DFT results

1. Y$_{2}$ScAlO$_{6}$, (11-20) thin film, about 8 Å thick: r2SCAN meta-GGA computed band gap 4.25 eV
2. ceric oxide (space group I4$_{1}$/amd): DFT-LDA computed band gap 1.77 eV; vs measured: CeO2 (Fm-3m): band gap 3.2 eV (approximate value)
3. ordered GaTe$_{0.5}$Se$_{0.5}$ (space group R3m): DFT (PBE) computed band gap 0.29 eV; vs measured: GaTe0.5Se0.5 (alloy, monoclinic, C2/m): band gap 1.8 eV (nanostructure, photoluminescence)
4. Au$_{2}$Ag (space group Immm), (010) face, 4.1 Å film: DFT-LDA computed band gap 0.00 eV
5. α-CsCl (space group Pm-3m), (110) surface, 5.6 Å film: HSE06 hybrid DFT computed band gap 5.38 eV; vs measured: bulk CsCl (CsCl type, Pm-3m): band gap 8.3 eV (mostly low-temperature values)
6. ordered Ta$_{0.5}$Nb$_{0.5}$C (space group P4/mmm): r2SCAN meta-GGA computed band gap 0.00 eV
7. Li2Ag2Sn2Sb3As (space group Fmm2): DFT (PBE) computed band gap 0.00 eV
8. ordered Sn$_{0.5}$Ge$_{0.5}$Se (space group Pmc2$_{1}$): rev-vdW-DF2 computed band gap 0.60 eV